Computed values

CrVTaC2 (space group R3m, #160), Si atom occupying a C lattice site (next to 3 Ta and 3 V), 1 in every 14 substituted by HSE06 => mean density of states in a window of roughly ±0.4 eV centred on E_F 0.421 states/eV per atom
pyrite-type SnO2, Rh atom occupying a Sn lattice site, 1 in every 16 substituted by HSE06 (remark: doubtful) => calculated maximum bandgap in the neighbourhood of the Fermi energy 1.802 eV; vs experiment: undoped SnO2 (rutile, P42/mnm): band gap 3.8 eV (powder, UV-vis-NIR diffuse reflectance)
Ag2BaGeS4 (space group I222, #23), neutral S-site vacancy, calculated in a cell of 32 atoms by rev-vdW-DF2 => calculated maximum bandgap in the neighbourhood of the Fermi energy 0.991 eV, calculated gap between the highest occupied and lowest unoccupied levels 0.991 eV; vs experiment: undoped Ag2BaGeS4 (tetragonal, I-42m): band gap 2.02 eV
IrRhZnSi (space group F-43m), (110) surface, 6.3 Å film by r2SCAN+D3(BJ)+SOC => surface energy γ 1.89 J/m²
HgCd4S2Se3 (space group Cm, #8) by r²SCAN => hole eff. mass (directional harmonic avg.) 0.219 m0
CuAu8 (space group I4/mmm, #139) by PBEsol => volume 16.4 Å³/atom
Ga3In3AsSb5 (space group Cm, #8), neutral In on the Ga site (next to 4 Sb), calculated in a cell of 36 atoms by r2SCAN+SOC => mean density of states in a window of roughly ±0.4 eV centred on E_F 0.048 states/eV per atom
Bi2PtSr6 (space group P-62m, #189), K atom occupying a Sr lattice site (11-fold site), 1 in every 18 substituted by HSE06 => substitution energy E_sub 0.56 eV
In2RhMg5 (space group Amm2, #38) by SevenNet-0 (machine-learned potential) => enthalpy of formation -0.17 eV atom⁻¹
Ru3Te8 (space group R-3), neutral O interstitial, 33-atom cell, Ru-rich by SevenNet-0 (machine-learned potential) => energy of formation -0.26 eV
Be4B (space group P4/nmm), neutral Be vacancy (11-fold site), 40-atom cell by LAK => mean density of states in a window of roughly ±0.4 eV centred on E_F 0.102 states/eV per atom
Cd8Te3Se4S (space group Cm) by SevenNet-l3i5 (machine-learned potential) => compression modulus 40 GPa